compound	space group	system	method	remark	result	measured
CdGa4Sb4Te	R3m	-	r2SCAN	-	softest optical mode frequency at q = 0 (negative if unstable) 28.32 cm^-1	-
La3RuZn2	P4/mmm	(001) in-plane biaxial strain of -0.8%	r2SCAN	-	volume 25 A^3/atom	-
AlB2N2P	I-4m2	-1.5% uniaxial strain along [110]	r2SCAN	doubtful	κ_L along the c axis at room temperature 37.85 W/(m·K)	-
Ti	P6/mmm	+1.5% uniaxial strain along [0001]	PBEsol	without LO-TO splitting	highest optical phonon frequency at Γ 219 cm^-1	-
ZrNb2Pt	P42/mmc	-	PBEsol	-	volume 18 A^3/atom	-
InN	F-43m	at 5 GPa	LDA	-	volume 15 A^3/atom	InN (P63mc) at ambient pressure: volume 15.39 Å³/atom (diffraction)
Li2ScBiTe4	P2/m	-	PBEsol	-	softest optical mode frequency at q = 0 (negative if unstable) 30.89 cm^-1	-
In2CuO4	P4/ncc	-	HSE06	not the ground state	largest single-site spin moment (m_max) 0.689 μB	-
Cs2Cd2SSe2	C2/m	(100) in-plane biaxial strain of +2%	SevenNet-0+D3(BJ) (machine-learned potential)	-	softest optical mode frequency at q = 0 (negative if unstable) 33.49 cm^-1	-
Al3PSb2	P3m1	at 4.5 GPa	HSE06	-	calculated band gap E_g 1.1 eV	-
K2PdO2	Immm	-	CHGNet 0.3.0 (machine-learned potential)	without LO-TO splitting	highest optical phonon frequency at Γ 479 cm^-1	-
Mg2Sc2Au4B	I4/mmm	constrained to the Mg2Sc2Ir4B lattice	r²SCAN+SOC	-	DOS within ~0.2 eV of E_F 0.498 states/eV per atom	-
Ni5GeAl	P4/mmm	-	HSE06	doubtful: it relaxed to a cell whose proportions differ from the given one's by over 8%	calculated band gap E_g 0.0 eV	-
SnSiC2	Cm	-	HSE06	-	volume 13 A^3/atom	-
Mg4ZnO5	I4/mmm	(001) in-plane biaxial strain of -1.2%	PBEsol	without LO-TO splitting	highest optical phonon frequency at Γ 621 cm^-1	-
Nb4Pt	Fmmm	-	PBEsol	-	bulk elastic modulus 203 GPa	-
HfMoSi	P-62m	-	r2SCAN	doubtful	300 K lattice-scattering resistivity in the basal plane 171.5 μΩ-cm; phonon-limited resistivity along the c axis at room temperature 77.19 μΩ-cm; electron-phonon coupling constant λ 0.912; electron mean free path (EMFP) at room temperature 1.403 nm	-
KPdS6Br	P312	-	PBEsol+DMFT	-	largest paramagnetic-state d-shell local moment at long times 0.056 μB; largest instantaneous d-electron local moment 0.832 μB; quasiparticle mass enhancement 1/Z 1.014	-
Ba2SrAs2	P-3m1	-	GLLB-SC	-	electron band mass 0.44 mₑ	-
TiNiSi4	P4/mmm	-	SevenNet-0 (machine-learned potential)	-	volume 15 A^3/atom	-
ZrAgSn	P6_3mc	-	AM05	-	E_form -0.4 eV/atom	-
orthorhombic-I ZrO2	Pbca	-	r2SCAN	-	⟨ε_∞⟩ 5.082; direction-averaged n(0) 2.254	ZrO2 (phase not stated): electronic permittivity 4.8 (from refractive index squared), refractive index 2.19
Pd4S	P-42_1c	+1.2% [100] uniaxial strain	r²SCAN+SOC	-	DOS within ~0.2 eV of E_F 0.513 states/eV per atom; E_strained − E_unstrained 0.874 meV atom⁻¹; applied uniaxial stress (σ > 0 for tension) 1.609 GPa	-
BaSr3Cl4Br4	I4mm	-	SevenNet-0 (machine-learned potential)	-	E_form -2.4 eV/atom	-